Simulation summary

ZnP2 (P41212), (001) surface, 13.8 Å film by PW91 → VBM depth below vacuum 5.04 eV
NbW3 (Cmmm), (010) surface, thickness t = 4.5 Å by DFT (PBEsol) → E_vac − EF 4.66 eV
Mo3Ir (Pm-3n), platinum-for-iridium substitution, 25% Pt doping by MS2 → near-Fermi-level density of states (DOS, window half-width ≈ 0.4 eV) 1.079 states/eV per atom
Janus SnSSe (P3m1), sheet, 1-layer by PBE+D3 → calculated bandgap 0.93 eV; vs expt.: SnSSe (alloy, P-3m1): band gap 1.59 eV (nanostructure, diffuse reflectance)